Computed values

| Crystal | Space group | System | Functional | Calculated band gap [eV] | measured |
|---|---|---|---|---|---|
| MgZnO2 | R3m | - | PBE | 1.35 | Mg0.5Zn0.5O (alloy): band gap 4.5 eV (film) |
| Al7PAs5Sb | Cm | lattice parameters set to Ga7PAs5Sb values | TPSS | 0.36 | - |
| MnP-type NiSi | - | -1.5% biaxial strain parallel to (100) | PBE | 0.00 | unstrained NiSi (Pnma): band gap 0 eV (a metal, no gap) |
| NaAu2N | P4/mmm | - | HSE06 | 0.18 | - |